Computed values

compound	symmetry	case	method	remark	result	observed
Sc<sub>2</sub>In intermetallic	No. 194	-	GGA-PBE	-	volume per atom 23.3 Å³/atom	-
GaBNAs	No. 156	at 0.5 gigapascals	rev-vdW-DF2	-	DOS near E<sub>F</sub> (about ±0.2 eV) 0.216 states/eV per atom	-
fcc Cu	-	-	PET-OMat-S (machine-learned potential)	-	compression modulus 145 GPa	bulk modulus 137 GPa (fcc, 298 K)
BAl<sub>7</sub>N<sub>8</sub>	No. 6	-	GGA-PBE	-	density ρ 3.220 g/cc; average nearest-neighbour interatomic distance 1.814 Å; a 5.318 Å; lattice parameter b 3.076 Å; unit-cell parameter c 9.830 Å; β (conventional cell) 90.35 degrees	-
rhenium nickel phosphide ReNiP	No. 216	-	GGA-PBEsol	-	calculated bandgap 0.00 eV	-
cesium copper scandium bromide Cs<sub>2</sub>CuScBr<sub>6</sub>	No. 123	-	PET-OMAD-S (machine-learned potential)	-	c<sub>44</sub> 10.26 GPa	-
ReSSe	P-6m2	-	PBE+D3(BJ)	-	compression modulus 38 GPa	-
TiSi3C4	Pm	at 3 GPa	GGA-PBEsol	-	a 5.376 Å; lattice parameter b 2.764 Å; unit-cell parameter c 5.867 Å; density ρ 3.496 g/cc; average nearest-neighbour interatomic distance 1.768 Å; avg. NN distance at the Ti site (4 neighbors) 2.107 Å	-
MgSr<sub>2</sub>BaGe<sub>2</sub>O<sub>8</sub>	No. 164	-1.5% (0001) biaxial strain	GGA-PBE	-	volume per atom 14.0 Å³/atom	-
HgClI	P-4m2	-	HSE06@PBE	-	calculated lowest direct bandgap 1.649 eV	-
α-Cs3Sb2Cl9	P321	-0.75% biaxial strain in the (11-20) plane	GGA-PBE	-	a 7.787 Å; unit-cell parameter c 9.417 Å; density ρ 3.206 g/cc; average nearest-neighbour interatomic distance 2.864 Å; shortest Cs–X distance (X in the first shell) 3.792 Å; maximum first-shell Cs–neighbour separation r<sub>max</sub> 4.044 Å	unstrained Cs3Sb2Cl9 (P321): a = 7.633, c = 9.345 Å (diffraction)
zinc tin oxide ZnSnO<sub>3</sub>	No. 155	at 5 gigapascals	r2SCAN meta-GGA	-	direction-averaged hole mass m<sub>h</sub> (harmonic mean) 1.608 mₑ	-
ZrHfO<sub>3</sub>Te	-	2D slab, +2% uniaxial strain along the shortest lattice vector, other dimensions fixed	GGA-PBEsol	-	average nearest-neighbour interatomic distance 2.170 Å; out-of-plane distance between the outermost atoms 5.640 Å; shortest Zr–X distance (X in the first shell) 2.096 Å; maximum first-shell Zr–neighbour separation r<sub>max</sub> 2.291 Å	-
B2AsSb	P3m1	-0.8% biaxial strain in the (0001) plane	HSE06@PBE	-	calculated bandgap 1.17 eV	-
Sn<sub>2</sub>GeMgO<sub>4</sub>	-	2D slab, +1.6% uniaxial strain along the shortest lattice vector, other dimensions fixed	GGA-PBEsol	-	direction-averaged hole mass m<sub>h</sub> (harmonic mean) 3.895 mₑ; E<sub>strain</sub> 1.560 meV/atom; uniaxial membrane stress (negative in compression) 0.867 N/m	-
PtHfS<sub>2</sub>Se<sub>2</sub>	No. 10	-	PBE+D3(BJ)	-	frequency of the lowest Γ-point optical mode (negative values denote imaginary frequencies) -89.20 cm⁻¹	-
elpasolite YLiCs<sub>2</sub>Cl<sub>6</sub>	-	[110] axis strained uniaxially by +2%	r2SCAN meta-GGA	-	volume per atom 29.2 Å³/atom	unstrained YLiCs2Cl6 (Fm-3m): volume 28.82 Å³/atom (diffraction)
GaAlNSb	R3m	-	rev-vdW-DF2	-	formation energy from the elements -0.16 eV per atom	-
NiMg<sub>3</sub>Si<sub>2</sub>O<sub>8</sub>	No. 26	-	r2SCAN meta-GGA	-	calculated bandgap 3.08 eV	-
Th<sub>3</sub>In<sub>5</sub> intermetallic	No. 63	-	PET-OMat-S (machine-learned potential)	-	volume per atom 28.1 Å³/atom	-
Cu6Ir3Pt	P-6m2	at 6 GPa	GGA-PBEsol	-	DOS near E<sub>F</sub> (about ±0.2 eV) 0.917 states/eV per atom	-
Re<sub>2</sub>Se<sub>3</sub>S	-	2D slab	GGA-PBEsol	doubtful	ionization potential 5.32 eV	-
Na3Mn2SbO6	C2/m	-	r2SCAN meta-GGA	-	maximum local spin moment 4.520 Bohr magnetons	-
MnFe3Pd2Pt2	P4mm	-	r2SCAN meta-GGA	-	net magnetization 1.93 μB per atom	-